Computed values

With DFT (r2SCAN), we obtain for NaRuO3 in Pnma a volume of 10.6 A^3/atom. With RPBE against the same mixture, we obtain for F2 O3 Ti2 in Cmmm (compare: mixture) an E<sub>RPBE</sub>(compound) − E<sub>RPBE</sub>(competing-phase mixture) of 4 meV per atom. In the lab, NiS (P63/mmc) shows a band gap of 0.15 eV (hexagonal NiAs-type, low-temperature phase, single crystal, optical reflectivity). Calculations on hexagonal nickel(II) sulfide with hybrid DFT (HSE06) yield a calculated E<sub>g</sub> of 2.14 eV. Calculations on Li4 N2 Pd1 in Immm with DFT (r2SCAN) yield a net magnetization of 0.00 μB per atom. With r2SCAN+rVV10, we obtain for bismuth orthoborate (BiBO<sub>3</sub>) in R3 an E<sub>f</sub> of -1.98 eV per atom. Calculations on Al1 Na1 S2 in R-3m with hybrid DFT (HSE06) yield a net magnetization of 0.00 μB per atom. With DFT (PBE), we obtain for B1 O6 P1 Si1 in P1 a volume of 11.0 A^3/atom. Calculations on Ir2 K3 O9 Y1 in P6<sub>3</sub>/mmc with DFT (r2SCAN) yield a largest local moment of 0.96 Bohr magnetons and a net magnetization of 0.00 T. Calculations on Cs2BrCl in R-3m with r2SCAN+rVV10 yield a D<sub>calc</sub> of 3.58 g/cc, a signed distance to the hull of all other phases (positive above) of 42 meV per atom and an E<sub>coh</sub> of 3.25 eV per atom. With r2SCAN+rVV10, we obtain for Cl6 N1 Y3 in P-1 a volume of 24.2 A^3/atom. With LAK, we obtain for Li7 P5 in R3m a net magnetization of 0.00 μB per atom. Calculations on tetragonal yttrium phosphate with DFT (r2SCAN) yield a Debye average elastic wave velocity (v<sub>m</sub>) of 4.26 km s⁻¹, a maximum sound velocity over all directions of 9.40 km s⁻¹, a minimum acoustic velocity v<sub>min</sub> over all propagation directions of 2.03 km s⁻¹, an acoustic impedance Z (polycrystal) of 31.7 MRayl and a Cahill's glass limit of the phonon thermal conductivity at 300 K of 1.28 W/m-K. With DFT (PBE), we obtain for Rh1 Y3 in Pnma a shear elastic modulus of 17 GPa and a tensile modulus of 47 GPa. Calculations on Cl6 Cr1 Cs1 W1 in Cm with hybrid DFT (HSE06) yield a calculated E<sub>g</sub> of 2.71 eV. Calculations on Ruddlesden-Popper Sr<sub>2</sub>ZrO<sub>4</sub> in I4/mmm with DFT (PBE) yield a net magnetization of 0.00 μB per atom. Calculations on Cr1 H3 Rb1 in P6<sub>3</sub>/mmc with DFT (r2SCAN) yield a largest local moment of 2.82 Bohr magnetons, a net magnetization of 0.00 T, a Fermi-level spin polarization magnitude of 0.0 % and a magnetic energy difference ΔE = E<sub>other</sub> − E<sub>FM</sub> (lowest-energy other order) of -4 meV per magnetic atom.